First-principles data

With r²SCAN, we obtain for InMgNa<sub>2</sub> [F-43m] a volume of 25.2 Å³ per atom.
Calculations on GaTlTe<sub>2</sub> [I4/mcm] with r²SCAN yield a volume of 31.8 Å³ per atom. In experiments on it, the volume is 30.48 Å³/atom (diffraction).
Calculations on CaWO4 [I41/a] with r2SCANh yield a volume of 12.9 Å³ per atom. In the lab, it shows a volume of 13.03 Å³/atom (diffraction).
Calculations on Tb<sub>5</sub>AsSe<sub>5</sub> [C2/m] with r2SCAN+rVV10 yield a volume of 25.9 Å³ per atom.
With r²SCAN, we obtain for RuBiO<sub>4</sub> [C2/c] a volume of 12.4 Å³ per atom.
Calculations on TiCdO<sub>3</sub> [Pna2<sub>1</sub>] with HSE06 yield a volume of 11.0 Å³ per atom. In experiments on TiCdO3 (Pna21), the volume is 11.03 Å³/atom (diffraction).
With r2SCAN+rVV10, we obtain for N<sub>2</sub>O [Pnma] a volume of 14.5 Å³ per atom.
With r²SCAN, we obtain for SnNi<sub>2</sub>Ca [P6<sub>3</sub>/mmc] a volume of 19.7 Å³ per atom.
With r²SCAN, we obtain for Pt2HfIn [Fm-3m] a volume of 17.8 Å³ per atom.
Calculations on Ga<sub>3</sub>CuP<sub>2</sub>Se<sub>2</sub> [Fmm2] with r²SCAN yield a volume of 21.1 Å³ per atom.
With r²SCAN, we obtain for W<sub>2</sub>Ta [Fmmm] a volume of 16.5 Å³ per atom.
Calculations on OsMg<sub>3</sub>Sc<sub>2</sub> [P4/mmm] with r²SCAN yield a volume of 21.0 Å³ per atom.
Calculations on HgCu<sub>2</sub>SiTe<sub>4</sub> [I-42m] with HSE06+D3 yield a volume of 26.7 Å³ per atom.
With r²SCAN, we obtain for Ho3Pd2Ga9 [Immm] a volume of 17.8 Å³ per atom.
With r²SCAN, we obtain for Ni<sub>12</sub>Lu<sub>2</sub>As<sub>7</sub> [P-6] a volume of 13.3 Å³ per atom.
Calculations on FeAlF5 [Immm] with r2SCAN+U yield a volume of 11.8 Å³ per atom. In the lab, it shows a volume of 11.71 Å³/atom (diffraction).